When W4C3 in R3m is calculated with PET-OMat-S (machine-learned potential), the second-order elastic constant C<sub>44</sub> is 123.5 GPa, the isotropic Poisson ratio (VRH) is 0.347, the longitudinal wave velocity of the polycrystalline aggregate is 5.535 km s⁻¹, the transverse acoustic velocity v<sub>T</sub> in polycrystalline form is 2.680 km s⁻¹ and the elastic Debye temperature θ<sub>D</sub> is 398.8 K.

When lanthanum platinum magnesium nitride (La<sub>2</sub>PtMgN) in P4/mmm is calculated with PET-OMat-S (machine-learned potential), the second-order elastic constant C<sub>44</sub> is 40.97 GPa, the isotropic Poisson ratio (VRH) is 0.292, the longitudinal wave velocity of the polycrystalline aggregate is 4.125 km s⁻¹, the transverse acoustic velocity v<sub>T</sub> in polycrystalline form is 2.235 km s⁻¹ and the elastic Debye temperature θ<sub>D</sub> is 266.5 K.

When Zr<sub>2</sub>MoMg intermetallic in P4/mmm is calculated with SevenNet-l3i5 (machine-learned potential) (remark: doubtful: it relaxed to a cell whose proportions differ from the given one's by over 8%), the second-order elastic constant C<sub>44</sub> is 31.98 GPa, the isotropic Poisson ratio (VRH) is 0.396, the longitudinal wave velocity of the polycrystalline aggregate is 4.123 km s⁻¹, the transverse acoustic velocity v<sub>T</sub> in polycrystalline form is 1.708 km s⁻¹ and the elastic Debye temperature θ<sub>D</sub> is 209.3 K.

When ordered ZnSe<sub>0.4</sub>Te<sub>0.6</sub> in R3m is calculated with Stillinger-Weber (force field), the second-order elastic constant C<sub>44</sub> is 22.98 GPa, the isotropic Poisson ratio (VRH) is 0.323, the longitudinal wave velocity of the polycrystalline aggregate is 4.406 km s⁻¹, the transverse acoustic velocity v<sub>T</sub> in polycrystalline form is 2.254 km s⁻¹ and the elastic Debye temperature θ<sub>D</sub> is 253.5 K.

We ran PBEsol on cadmium germanide (Cd<sub>2</sub>Ge) in Fm-3m and found that its second-order elastic constant C<sub>44</sub> is 12.46 GPa, its isotropic Poisson ratio (VRH) is 0.407, its longitudinal wave velocity of the polycrystalline aggregate is 3.129 km s⁻¹, its transverse acoustic velocity v<sub>T</sub> in polycrystalline form is 1.236 km s⁻¹ and its elastic Debye temperature θ<sub>D</sub> is 147.4 K.

We ran WC on sodium thallium selenide (NaTlSe<sub>2</sub>) in P-6m2 and found that its second-order elastic constant C<sub>44</sub> is 15.63 GPa, its isotropic Poisson ratio (VRH) is 0.332, its longitudinal wave velocity of the polycrystalline aggregate is 2.836 km s⁻¹, its transverse acoustic velocity v<sub>T</sub> in polycrystalline form is 1.421 km s⁻¹ and its elastic Debye temperature θ<sub>D</sub> is 155.9 K.

We ran PET-MAD-S 1.6 (machine-learned potential) on Sr<sub>3</sub>AsFBr<sub>2</sub> in P4/mmm and found that its second-order elastic constant C<sub>44</sub> is 13.61 GPa, its isotropic Poisson ratio (VRH) is 0.232, its longitudinal wave velocity of the polycrystalline aggregate is 4.001 km s⁻¹, its transverse acoustic velocity v<sub>T</sub> in polycrystalline form is 2.365 km s⁻¹ and its elastic Debye temperature θ<sub>D</sub> is 244.3 K.

We ran MACE-MPA-0 (machine-learned potential) on RuRh4Al5 in P4/mmm and found that its second-order elastic constant C<sub>44</sub> is 120.0 GPa, its isotropic Poisson ratio (VRH) is 0.257, its longitudinal wave velocity of the polycrystalline aggregate is 6.731 km s⁻¹, its transverse acoustic velocity v<sub>T</sub> in polycrystalline form is 3.847 km s⁻¹ and its elastic Debye temperature θ<sub>D</sub> is 534.1 K.

We ran PET-OMat-S (machine-learned potential) on Pt2CoAl3 in P4/mmm and found that its second-order elastic constant C<sub>44</sub> is 77.39 GPa, its isotropic Poisson ratio (VRH) is 0.379, its longitudinal wave velocity of the polycrystalline aggregate is 4.755 km s⁻¹, its transverse acoustic velocity v<sub>T</sub> in polycrystalline form is 2.100 km s⁻¹ and its elastic Debye temperature θ<sub>D</sub> is 295.2 K.

When TlSiP in R3m is calculated with PET-OMAD-S (machine-learned potential), the second-order elastic constant C<sub>44</sub> is 25.93 GPa, the isotropic Poisson ratio (VRH) is 0.294, the longitudinal wave velocity of the polycrystalline aggregate is 4.091 km s⁻¹, the transverse acoustic velocity v<sub>T</sub> in polycrystalline form is 2.208 km s⁻¹ and the elastic Debye temperature θ<sub>D</sub> is 253.0 K.

We ran PBEsol on Al<sub>7</sub>P<sub>3</sub>As<sub>2</sub>Sb<sub>2</sub> in R3m and found that its second-order elastic constant C<sub>44</sub> is 32.03 GPa, its isotropic Poisson ratio (VRH) is 0.274, its hardness (Vickers, empirical estimate) is 5.665 GPa, its longitudinal wave velocity of the polycrystalline aggregate is 5.934 km s⁻¹, its transverse acoustic velocity v<sub>T</sub> in polycrystalline form is 3.313 km s⁻¹ and its elastic Debye temperature θ<sub>D</sub> is 383.8 K.

When HgMn<sub>4</sub>S<sub>2</sub>Te<sub>3</sub> in R3m is calculated with MACE-MPA-0 (machine-learned potential) (remark: not the ground state), the second-order elastic constant C<sub>44</sub> is 12.62 GPa, the isotropic Poisson ratio (VRH) is 0.319, the longitudinal wave velocity of the polycrystalline aggregate is 3.407 km s⁻¹, the transverse acoustic velocity v<sub>T</sub> in polycrystalline form is 1.757 km s⁻¹ and the elastic Debye temperature θ<sub>D</sub> is 189.7 K.

We ran SevenNet-l3i5+D3(BJ) (machine-learned potential) on Cd<sub>6</sub>HgSe<sub>3</sub>Te<sub>4</sub> in R3m and found that its second-order elastic constant C<sub>44</sub> is 9.88 GPa, its isotropic Poisson ratio (VRH) is 0.375, its longitudinal wave velocity of the polycrystalline aggregate is 3.069 km s⁻¹, its transverse acoustic velocity v<sub>T</sub> in polycrystalline form is 1.372 km s⁻¹ and its elastic Debye temperature θ<sub>D</sub> is 144.9 K.

We ran PET-OMAD-S+D3(BJ) (machine-learned potential) on Mg<sub>3</sub>Sb<sub>2</sub>O<sub>8</sub> in R-3m and found that its second-order elastic constant C<sub>44</sub> is 130.2 GPa, its isotropic Poisson ratio (VRH) is 0.163, its longitudinal wave velocity of the polycrystalline aggregate is 7.526 km s⁻¹, its transverse acoustic velocity v<sub>T</sub> in polycrystalline form is 4.776 km s⁻¹ and its elastic Debye temperature θ<sub>D</sub> is 689.1 K.

We ran PET-OMAD-S (machine-learned potential) on InGa2Sb3 in P63mc and found that its second-order elastic constant C<sub>44</sub> is 19.61 GPa, its isotropic Poisson ratio (VRH) is 0.284, its hardness (Vickers, empirical estimate) is 3.430 GPa, its longitudinal wave velocity of the polycrystalline aggregate is 3.662 km s⁻¹, its transverse acoustic velocity v<sub>T</sub> in polycrystalline form is 2.010 km s⁻¹ and its elastic Debye temperature θ<sub>D</sub> is 213.5 K.

When wurtzite InN in P63mc is calculated with r2SCAN, the second-order elastic constant C<sub>44</sub> is 50.84 GPa, the isotropic Poisson ratio (VRH) is 0.321, the longitudinal wave velocity of the polycrystalline aggregate is 5.611 km s⁻¹, the transverse acoustic velocity v<sub>T</sub> in polycrystalline form is 2.882 km s⁻¹ and the elastic Debye temperature θ<sub>D</sub> is 384.3 K. When InN (P63mc) is measured, the Debye temperature is 660 K (wurtzite, calorimetric, calorimetry). When InN (P63mc) is measured, the C44 is 55 GPa (film, grazing-incidence inelastic x-ray scattering).